Computed values

With PET-OMat-S (machine-learned potential), we obtain for AgAl5Co in R3m a compression modulus of 96 GPa. With r²SCAN, we obtain for K2CuAuC4 in P4/mmm a compression modulus of 38 GPa. Calculations on Cu2MnPt in P4/mmm with r²SCAN yield a compression modulus of 171 GPa. Calculations on Ca3Ge10Sr3 in C2 with PET-OMat-S (machine-learned potential) yield a compression modulus of 40 GPa. Calculations on PtCu3Al3 in R3m with PET-MAD-S 1.6 (machine-learned potential) yield a compression modulus of 122 GPa. Calculations on Ag2HgSSnTe3 in Cm with PET-OMat-S (machine-learned potential) yield a compression modulus of 35 GPa. Calculations on MnCo4Ni4 in I4/mmm with r²SCAN yield a compression modulus of 199 GPa. With r²SCAN, we obtain for LuO4Sb in I41/amd a compression modulus of 144 GPa. With SevenNet-l3i5 (machine-learned potential), we obtain for Bi6TeO12 in R-3 a compression modulus of 84 GPa. With rVV10, we obtain for C16H12O2Se9 in P-1 a compression modulus of 13 GPa. With GGA-PBEsol, we obtain for Bi4Rb4TiZr in I222 a compression modulus of 16 GPa. Calculations on Ba2Br2S in R-3m with r²SCAN+rVV10 yield a compression modulus of 19 GPa. Calculations on HfO4Zr in Cmmm with SevenNet-0 (machine-learned potential) yield a compression modulus of 189 GPa. Calculations on MoNTa in P4/nmm with PET-OMat-S (machine-learned potential) yield a compression modulus of 302 GPa. With AM05, we obtain for AgTi in Pm-3m a compression modulus of 123 GPa. Calculations on Al3Cu10Ni in P3m1 with PET-OMat-S (machine-learned potential) yield a compression modulus of 130 GPa. Calculations on rocksalt NZr in Fm-3m with CHGNet 0.3.0 (machine-learned potential) yield a compression modulus of 220 GPa. As measured, it has a bulk modulus of 249 GPa (cubic rocksalt). With GGA-PBEsol, we obtain for BiKSn in P63mc a compression modulus of 21 GPa. With r²SCAN, we obtain for Cu14GeMn in P4/mmm a compression modulus of 151 GPa. Calculations on PbGeAs2O8 in C2/m with SevenNet-l3i5 (machine-learned potential) yield a compression modulus of 60 GPa. With LDA, we obtain for rocksalt SbSc in Fm-3m a compression modulus of 78 GPa. Experiment gives SbSc (Fm-3m) a bulk modulus of 58 GPa. Calculations on BaO4 in C2/c with SevenNet-l3i5 (machine-learned potential) (remark: doubtful: it relaxed to a cell whose proportions differ from the given one's by over 8%) yield a compression modulus of 33 GPa. Calculations on MnNi2Pt in Pmmm with MACE-MPA-0 (machine-learned potential) yield a compression modulus of 181 GPa. With rVV10, we obtain for C7Cl5N in Pc a compression modulus of 13 GPa. Calculations on AlF6Li in Fm-3m with SevenNet-l3i5 (machine-learned potential) yield a compression modulus of 39 GPa. Calculations on Fe7Ga in I4/mmm with PET-OMat-S (machine-learned potential) yield a compression modulus of 130 GPa. Calculations on In2Ni3 in P-3m1 with MACE-MPA-0 (machine-learned potential) yield a compression modulus of 103 GPa. Calculations on LiPt8 in I4/mmm (in the unit cell of Pt8Cu) with MACE-MPA-0 (machine-learned potential) yield a compression modulus of 209 GPa. With r²SCAN, we obtain for NbO2 in Pbca (remark: doubtful: the cell is unstable against strain in DFT) a compression modulus of 249 GPa. In the lab, NbO2 (distorted rutile (alpha), I41/a) shows a bulk modulus of 230 GPa (powder, equation of state from x-ray diffraction). Calculations on Bi2CsMg4Sb in P4/mmm with HSE06 yield a compression modulus of 21 GPa. With GGA-PBEsol, we obtain for CuMg5 in P4/mmm a compression modulus of 44 GPa. Calculations on CsBrF6 in R-3m with GGA-PBEsol yield a compression modulus of 11 GPa.